Calculated properties

Formula  Space group  Case  experimental value  Functional  Remark  Result
Hf2Zr2TiN5  R-3m  -  -  MACE-MPA-0 (machine-learned potential)  -  volume 12 Å³ per atom
Ru3Ir  Pmm2  +3% (001) biaxial strain  -  PET-OMat-S (machine-learned potential)  -  strain energy 46.59 meV per atom; average in-plane stress (σxx + σyy)/2 (tensile > 0) 16.86 GPa
Pt2NiCuAl5  P3m1  +1.5% strain applied along the [0001] axis  -  DFT-PBEsol  -  mean ε_trans -0.636 %
ScGaO3  R32  +2.4% biaxial strain in the (0001) plane, other dimensions held  -  SevenNet-l3i5 (machine-learned potential)  -  lowest optical phonon frequency at Γ (imaginary shown as negative) 132.0 1/cm
Lu3MnO6  Cmc21  -  -  PBE+U  -  lattice parameter a 8.793 angstrom; unit cell dimension b 10.66 angstrom; c lattice constant 5.331 angstrom
SrAl2HfO6  P4/mmm  -  -  DFT-PBEsol  -  volume 10 Å³ per atom
rock-salt SnSe  -  +0.75% strain applied along the [001] axis  unstrained SnSe (Fm-3m): volume 27.27 Å³/atom (diffraction)  DFT-r2SCAN  -  volume 27 Å³ per atom
TiVO3  R3c  -1% (10-10) biaxial strain  -  DFT-PBE  -  magnetic moment 0.0 μB/atom
cubic ZrO2  Fm-3m  -  static permittivity 27.2 (cubic)  DFT-PBEsol  -  static dielectric constant κ 40
Cd5S3SeTe  Imm2  -  -  PET-OMat-S+D3(BJ) (machine-learned potential)  -  bulk modulus B 52 GPa
HfSn2SiO8  Cmmm  -  -  revPBE  -  reciprocal of the direction-averaged inverse hole effective mass 1.825 m₀
TiO2  P3121  +1% uniaxial strain along [0001], other dimensions held  unstrained TiO2 (anatase, I41/amd): hole mass 0.8 m_e (298 K)  DFT-PBE  doubtful  reciprocal of the direction-averaged inverse hole effective mass 1.702 m₀
TaSe2  -  two-dimensional crystal  -  DFT-PBE  -  E_vac − EF 4.7 eV
Pt3Fe  P4/mmm  +1.2% (001) biaxial strain  unstrained Pt3Fe (Pm-3m): volume 14.42 Å³/atom (diffraction)  MACE-MPA-0 (machine-learned potential)  -  volume 15 Å³ per atom
Sr3HfTi2O9  P4/mmm  -  -  HSEsol  -  theoretical bandgap energy 3.1 eV
AsSbSTe2  -  two-dimensional crystal, in-plane εxx = εyy = +1.6%  -  DFT (LDA)  -  average nearest-neighbour interatomic distance 2.783 angstrom; distance between the outermost atomic planes 6.736 angstrom; smallest first-neighbour distance of antimony 2.668 angstrom; d_max from Sb to its first coordination shell 2.668 angstrom
GeSi3O8  Cmmm  -  -  rigid-ion Morse (force field)  without LO-TO splitting  highest-frequency Γ mode without LO–TO splitting 1022 1/cm
PdAuSn8  C222  -  -  MACE-MPA-0 (machine-learned potential)  without LO-TO splitting  highest-frequency Γ mode without LO–TO splitting 138 1/cm
KPtS6I  P312  -  -  BLYP  doubtful: it includes the strain energy of another functional's geometry  formation energy per atom 0.1 eV/atom
calcite-type CrBO3  -  -  -  DFT-r2SCAN  -  lowest optical phonon frequency at Γ (imaginary shown as negative) 272.5 1/cm
Si2GeSb4  P21/m  -  -  DFT-r2SCAN  -  formation energy per atom 0.4 eV/atom
Li5TaO5  C2/m  +1.6% strain applied along the [100] axis  -  DFT-PBEsol  -  volume 10 Å³ per atom
Ba3Sc2S6  I4/mmm  -  -  PET-OMAD-S (machine-learned potential)  -  bulk modulus B 51 GPa
LuScTa2O8  P2  -1% strain applied along the [001] axis  -  DFT-PBEsol  -  volume 12 Å³ per atom
CdBrI  -  two-dimensional crystal, in-plane εxx = εyy = -0.8%  -  DFT-PBE  -  lowest optical phonon frequency at Γ (imaginary shown as negative) 55.00 1/cm
KLaSn2O6  P4/mmm  ε_biax = +2% in the (110) plane, all other strains zero  -  r2SCAN+rVV10  doubtful  reciprocal of the direction-averaged inverse hole effective mass 1.821 m₀
ZrSi3C2Ge2  Pm  -  -  DFT-PBE  -  mean distance between the Zr site and its first-shell neighbors 2.354 angstrom
C15 MgZn2  Fd-3m  -  MgZn2 (P63/mmc): band gap 0 eV (metallic, no gap)  PW91  -  theoretical bandgap energy 0.0 eV
Bi2O2Te  R3m  at 6 GPa  -  rev-vdW-DF2  -  volume 20 Å³ per atom
Y6InAlN8  C2/m  -  -  DFT-PBEsol  without LO-TO splitting  highest-frequency Γ mode without LO–TO splitting 602 1/cm
h-BN  -  +2% (0001) biaxial strain  -  rVV10  -  electron band mass 0.55 m₀
KCrAs2S7  C2  ε_biax = +2.4% in the (001) plane, all other strains zero  -  DFT-PBEsol  -  electron band mass 0.36 m₀